Computed values

| Crystal | Symmetry | Case | Functional | Remark | Result | experiment |
|---|---|---|---|---|---|---|
| W2NbS4Se2 | No. 8 | bromine-for-sulfur substitution (site 3 of 4), 1 in 12 | r2SCAN+D3(BJ) | - | substitution energy 0.48 eV | - |
| ε-Ag3Sn | Pmmn | (100) surface, 4.8 Å film | DFT-LDA | doubtful: it includes the strain energy of another functional's geometry | surface formation energy 0.93 J/m2 | - |
| LaRbS2 | No. 166 | under -2% of biaxial strain in the (0001) plane | rSCAN | - | computed widest band gap in the vicinity of the Fermi level 2.802 eV; computed HOMO-LUMO energy gap ΔE_HL 2.802 eV | LaRbS2 (R-3m): band gap 3.84 eV (doped, band edge in photoluminescence excitation) |
| Al2PSb | No. 156 | (11-20) surface plane, 8.2 Å film | revPBE | - | ionization energy 5.04 eV | - |